Simulation summary

[r2SCAN meta-GGA] AgAuP3 (C2/m): energy of formation = -0.11 eV per atom
[r2SCAN meta-GGA] SmPO4 (P6222): energy of formation = -3.24 eV per atom [experiment: SmPO4 (monazite, P21/c): formation enthalpy = -1966 kJ/mol (powder, 298.15 K, high temperature drop solution calorimetry)]
[r2SCAN meta-GGA] Cs2RhPb4 (I4/mcm, no. 140): energy of formation = -0.35 eV per atom
[r2SCAN+D4] LiAgPS3 (P-31m, no. 162): energy of formation = -0.64 eV per atom